Calculated properties

1. indium aluminum selenide InAlSe₂ (space group C2/c, no. 15): DFT-r2SCAN (remark: without LO-TO splitting) highest zone-center phonon frequency 424 cm-1
2. Hf-Cu-Pd-Zn compound HfCuPd₃Zn (space group R3m, no. 160), cell parameters taken from HfMn₃CuZn: DFT-r2SCAN lowest optical phonon at the zone centre (negative if imaginary) -131.5 cm⁻¹
3. niobium tungsten titanium carbide NbWTiC₃ (space group P3m1, no. 156): DFT-PBEsol bulk modulus 217 GPa
4. ruthenium nitride RuN₂ (space group Pnnm, no. 58), 9 GPa: DFT-PBEsol lattice constant a 4.038 Å, lattice constant b 4.822 Å, lattice constant c 2.640 Å, density 8.342 g/cm³, mean distance to the nearest neighbour 1.567 Å, shortest distance from Ru to its first shell of neighbours 2.023 Å; vs experiment: RuN2 (Pnnm): a = 4.073, b = 4.888, c = 2.707 Å (on the paper's own axes)
5. Mg₂B₂C (space group C2/m, no. 12): DFT-r2SCAN formation energy 0.28 eV/atom
6. MgCu₂SiTe₃Se (space group Cm, no. 8): PBEsol+U volume 25.8 Å³/atom
7. HfPtCu4 (space group F-43m): DFT-r2SCAN volume 13.2 Å³/atom
8. MgLiCuSnS₄ (space group I4̄, no. 82): DFT-PBEsol (remark: without LO-TO splitting) highest zone-center phonon frequency 389 cm-1